formula	space group	system	functional	result	experimental value
beryllia	No. 136	+2% axial strain in the [110] direction	HSE06	lattice parameter a 4.636 angstrom; c 2.668 angstrom; ρ_calc 2.898 g/cc; mean distance to the closest neighbouring atom 1.616 angstrom; minimum first-shell coordination distance d_min of Be 1.610 angstrom; distance from Be to its farthest first-shell neighbor 1.675 angstrom	unstrained BeO (P42/mnm): a = 4.75, c = 2.47 Å (diffraction); unstrained BeO (rutile, P42/mnm): density = 2.69 g/cm³ (high-temperature form, above about 2050 C)
Th3Te3H3IBr2	No. 8	-	r2SCAN+rVV10	theoretical Eg^dir 2.337 eV	-